Simulation summary

2H-SnS$_2$, -2.4% biaxial strain in the (0001) plane by GW (G₀W₀@PBE) → calculated minimum direct band gap 2.783 eV [experimental value: unstrained SnS2 (P-3m1): smallest direct gap = 2.88 eV (optical measurement)]
Ba$_3$SrTa$_2$O$_9$ (P-3m1) by GGA-PBEsol → calculated minimum direct band gap 3.540 eV
spinel Si$_3$N$_4$, +1.6% biaxial strain in the (001) plane by HSE06@PBE → calculated minimum direct band gap 4.415 eV [experimental value: unstrained Si3N4 (cubic spinel, Fd-3m): band gap = 4.8 eV (powder, soft X-ray absorption and emission spectroscopy)]
TaVO5 (I4mm), on the lattice of TaNbO5 by rSCAN → calculated minimum direct band gap 0.262 eV
14H-SiC (P3m1), at 7.5 GPa by r²SCAN → calculated minimum direct band gap 3.342 eV [experimental value: SiC (cubic, F-43m) at ambient pressure: smallest direct gap = 6.0 eV (300 K)]
InGa4P4Sb (R3m), +1% uniaxial strain along [0001] by HSE06 → calculated minimum direct band gap 0.380 eV
smithsonite (ZnCO$_3$) (R-3c) by PBE0@PBE → calculated minimum direct band gap 7.372 eV
ordered PbZr$_{0.5}$Ti$_{0.5}$O$_3$ (P4mm) by SCAN → calculated minimum direct band gap 2.514 eV
TlReS$_4$ (I4$_1$/amd), on the lattice of CsReS4 by PBE0@PBE → calculated minimum direct band gap 2.647 eV
ZrPtGe (F-43m) by r²SCAN → calculated minimum direct band gap 2.111 eV
Al2TeSe (R3m) by r2SCAN+D3(BJ) → calculated minimum direct band gap 1.809 eV
ordered W$_{0.75}$Mo$_{0.25}$S$_{0.5}$Se$_{1.5}$ (P3m1), -2.4% uniaxial strain along [11-20] by PBE+D3(BJ) → calculated minimum direct band gap 1.335 eV
beta-Mg3As2 (P-3m1) by BLYP+D3(BJ) → calculated minimum direct band gap 1.416 eV [experimental value: Mg3As2 (cubic, Ia-3): band gap = 2.6 eV]
ordered Zr$_{0.5}$Ti$_{0.5}$SnS$_4$, 2D sheet, +0.75% biaxial strain in its plane by HSEsol → calculated minimum direct band gap 1.814 eV
Y$_2$ScAlO$_6$ (P4/mmm), on the lattice of Bi2ScAlO6 by GGA-PBE → calculated minimum direct band gap 2.376 eV
ordered In$_{0.5}$Ga$_{0.5}$N (R-3m), at 16 GPa by r2SCAN+D3(BJ) → calculated minimum direct band gap 1.641 eV [experimental value: In0.5Ga0.5N (alloy, wurtzite, P63mc): band gap = 1.75 eV (film, 295 K, optical absorption)]
GeSi$_2$ (C2/m), -3% biaxial strain in the (001) plane by HSE06 → calculated minimum direct band gap 1.741 eV
Ge$_3$HfO$_8$ (C2/m) by HSE06@PBE → calculated minimum direct band gap 3.844 eV
HfSn$_2$SiO$_8$ (Cmmm), -1.5% biaxial strain in the (001) plane by revTPSS → calculated minimum direct band gap 2.336 eV
ordered Mg$_{0.75}$Zn$_{0.25}$O (Pm-3m), +0.75% shear strain between [001] and [110] by revPBE+U+D4 → calculated minimum direct band gap 3.520 eV
ordered AlAs$_{0.5}$Sb$_{0.5}$ (P-4m2), -1% biaxial strain in the (001) plane by GW (G₀W₀@PBE) → calculated minimum direct band gap 1.146 eV
Pb2O3 (P21/c), +3.6% uniaxial strain along [100] by HSEsol → calculated minimum direct band gap 2.097 eV
ordered CsPbCl$_{1.5}$Br$_{1.5}$ (Pmm2) by HSE06@PBE → calculated minimum direct band gap 2.396 eV [experimental value: CsPbCl1.5Br1.5 (alloy, Pnma): band gap = 2.72 eV]
HfSn$_3$O$_8$ (Cmmm) by optB86b-vdW → calculated minimum direct band gap 0.983 eV
ordered W$_{0.5}$Mo$_{0.5}$Se$_2$ (P-6m2) by GW (G₀W₀@PBEsol) → calculated minimum direct band gap 1.763 eV [experimental value: W0.5Mo0.5Se2 (alloy, P63/mmc): smallest direct gap = 1.56 eV (optical absorption at room temperature)]
NaBiS$_2$ (R-3m) by PBE0 → calculated minimum direct band gap 2.946 eV [experimental value: NaBiS2 (alloy, Fm-3m): band gap = 1.4 eV (nanostructure, optical absorption)]
SrSnBr$_4$ (P4/nmm), at 3 GPa by TASK → calculated minimum direct band gap 3.941 eV
GeTeO4 (Cmmm) by r²SCAN → calculated minimum direct band gap 1.805 eV
SiO2 (Ima2), +1.6% biaxial strain in the (001) plane, other dimensions held by GGA-PBE → calculated minimum direct band gap 6.624 eV [experimental value: unstrained SiO2 (P42/mnm): optical gap = 8.75 eV (single crystal, 290 K, optical absorption threshold)]
LiCoF$_4$ (P2$_1$/c), no spin by GGA-PBE → calculated minimum direct band gap 0.384 eV
GeBi$_3$SbSe$_7$ (P3m1) by LDA (remark: doubtful: the gap is so narrow that the bands may be crossed or inverted) → calculated minimum direct band gap 0.089 eV
MoSSe (P-3m1) by LDA (VWN) → calculated minimum direct band gap 1.582 eV